DFT results

Experimentally, PbRh (P6/mmm) has a formation enthalpy of -33 kJ/mol, or -0.171 eV/atom (high-temperature direct synthesis calorimetry). According to vdW-DF-cx, CoSn-type PbRh has a formation energy of 0.0 eV/atom.

According to r²SCAN+D3, BaCuO5Sm2 in Pnma (remark: 4f moments left out) has a spin moment of Cu of 0.63 μB.

Experiment gives B2CaO8Si2 (Pnma) a static permittivity of 6.74 (by parallel-plate capacitance, on a single crystal). At the PBE+D3 level, B2CaO8Si2 in Pnma shows a static dielectric constant of 7.

According to PBE0, As2Br3Cd4 in Pa-3 has a calculated least direct gap of 2.47 eV.

At the HSE level, B9BaLiO15 in R-3c shows a calculated band gap of 7.4 eV.

At the evGW0 level, TlSe-type InTe2Tl (after r2SCAN+rVV10 structural relaxation) shows a calculated least direct gap of 1.47 eV.

At the GGA-PBEsol level, AlGeNd in I41md shows a volume of 22 Å³/atom.

In experiments on CoHf (Pm-3m), the formation enthalpy is -95 kJ/mol, or -0.4923 eV/atom (experimental value quoted from Guo and Kleppa). At the RPA level, B2 CoHf in Pm-3m (at the r²SCAN equilibrium geometry) (remark: from ferromagnetic hcp Co) shows a formation energy of -0.3 eV/atom.

At the DFT-LDA level, Cu12S13Sb4 in I-43m shows a net magnetic moment of 0.0 μB/atom.

According to GGA-PBEsol, B2Ni3O6 in Pnnm has a calculated band gap of 0.9 eV.

At the DFT-LDA level, perovskite CoF3K in Pm-3m (remark: the highest polar mode's; the same as its TO mode, since it is a metal in this method) shows a LO phonon at Γ of 486 cm⁻¹.

Measurements on Eu2Ge2OS6Zn (P-421m) find a band gap of 2.35 eV (powder, diffuse reflectance). According to HSE06+D3, Eu2Ge2OS6Zn in P-421m has a calculated band gap of 1.9 eV.